{"compound": "monoclinic CsTaP2O8", "space_group": "C2/m, No. 12", "system": "neutral V_Cs defect, 48-atom cell", "method": "r²SCAN+D3(BJ)-ATM", "calculated largest spacing between adjacent energy levels near the Fermi level [eV]": 3.882, "calculated gap between the highest occupied and lowest unoccupied levels [eV]": 0.000}
{"compound": "monoclinic Ga5AlP4As2", "space_group": "Cm, No. 8", "method": "HSE06 hybrid DFT", "calculated largest spacing between adjacent energy levels near the Fermi level [eV]": 2.133, "calculated gap between the highest occupied and lowest unoccupied levels [eV]": 2.133}
{"compound": "SnGe14Si", "space_group": "P3m1", "method": "HSE06 hybrid DFT", "calculated largest spacing between adjacent energy levels near the Fermi level [eV]": 0.249, "calculated gap between the highest occupied and lowest unoccupied levels [eV]": 0.249}
{"compound": "monoclinic SrY2Te4", "space_group": "P2/m, No. 10", "system": "neutral H_i defect, 28-atom cell", "method": "HSE06 hybrid DFT", "calculated largest spacing between adjacent energy levels near the Fermi level [eV]": 1.442, "calculated gap between the highest occupied and lowest unoccupied levels [eV]": 0.000}
{"compound": "rhombohedral bismuth selenide", "system": "Pt_Bi defect, 1 in 14", "method": "HSE06 hybrid DFT", "remark": "doubtful: a missing or small moment may come from starting with too little spin, or none", "calculated largest spacing between adjacent energy levels near the Fermi level [eV]": 0.840, "calculated gap between the highest occupied and lowest unoccupied levels [eV]": 0.000, "lab value": "undoped Bi2Se3 (quintuple-layer structure, R-3m): band gap 0.3 eV (ARPES)"}
{"compound": "orthorhombic MgZnO2", "space_group": "Pmm2, No. 25", "system": "neutral V_O defect (site 2 of 6), 32-atom cell", "method": "HSE06 hybrid DFT", "calculated largest spacing between adjacent energy levels near the Fermi level [eV]": 2.960, "calculated gap between the highest occupied and lowest unoccupied levels [eV]": 2.960, "lab value": "Mg0.5Zn0.5O (alloy): band gap 4.5 eV (film, metastable solid solution)"}
{"compound": "monoclinic AgCdInSe3", "space_group": "Cm, No. 8", "system": "Al_Cd defect, 1 in 6", "method": "r2SCAN meta-GGA", "calculated largest spacing between adjacent energy levels near the Fermi level [eV]": 0.212, "calculated gap between the highest occupied and lowest unoccupied levels [eV]": 0.000}
{"compound": "cubic tin disulfide", "space_group": "Fd-3m, No. 227", "system": "Ge_Sn defect, 1 in 16", "method": "DD-PBE0", "calculated largest spacing between adjacent energy levels near the Fermi level [eV]": 2.115, "calculated gap between the highest occupied and lowest unoccupied levels [eV]": 2.115, "lab value": "undoped SnS2 (2H, P-3m1): band gap 2.2 eV (indirect)"}
{"compound": "monoclinic In3GaAl2As6", "space_group": "Cm, No. 8", "system": "neutral Al_In defect (site 1 of 3), 36-atom cell", "method": "r²SCANh", "calculated largest spacing between adjacent energy levels near the Fermi level [eV]": 1.382, "calculated gap between the highest occupied and lowest unoccupied levels [eV]": 1.382}
{"compound": "triclinic HfH2Se2", "space_group": "P-1, No. 2", "system": "neutral V_Se defect, 35-atom cell", "method": "GGA-PBEsol", "remark": "doubtful: it relaxed to a cell whose proportions differ from the given one's by over 8%", "calculated largest spacing between adjacent energy levels near the Fermi level [eV]": 1.155, "calculated gap between the highest occupied and lowest unoccupied levels [eV]": 0.000}
{"compound": "tetragonal Fr2VOF5", "space_group": "I4mm, No. 107", "system": "N_O defect, 1 in 4", "method": "HSE06 hybrid DFT", "remark": "doubtful", "calculated largest spacing between adjacent energy levels near the Fermi level [eV]": 1.986}
{"compound": "rhombohedral Cd3Zn2S2Se3", "space_group": "R3m, No. 160", "system": "Te_S defect (next to 3 Cd and 1 Zn), 25% Te", "method": "HSE06 hybrid DFT", "calculated largest spacing between adjacent energy levels near the Fermi level [eV]": 0.561, "calculated gap between the highest occupied and lowest unoccupied levels [eV]": 0.561}
{"compound": "monoclinic Cs2PbSn2Te4", "space_group": "C2/m, No. 12", "system": "neutral Pb_i defect, 27-atom cell", "method": "HSE12", "calculated largest spacing between adjacent energy levels near the Fermi level [eV]": 0.998, "calculated gap between the highest occupied and lowest unoccupied levels [eV]": 0.998}
{"compound": "orthorhombic chromium antimony triselenide", "space_group": "Pnma, No. 62", "system": "Ti_Cr defect, 1 in 8", "method": "HISS", "remark": "doubtful", "calculated largest spacing between adjacent energy levels near the Fermi level [eV]": 1.604, "lab value": "undoped CrSbSe3 (Pnma): band gap 0.7 eV (polycrystal, resistivity against temperature)"}
{"compound": "monoclinic LaAgGeTe3", "space_group": "P21/m, No. 11", "method": "WC", "calculated largest spacing between adjacent energy levels near the Fermi level [eV]": 1.047, "calculated gap between the highest occupied and lowest unoccupied levels [eV]": 1.047}
{"compound": "Rb2LiVS4", "space_group": "Fddd", "method": "GGA-PBEsol", "calculated largest spacing between adjacent energy levels near the Fermi level [eV]": 1.533, "calculated gap between the highest occupied and lowest unoccupied levels [eV]": 1.533}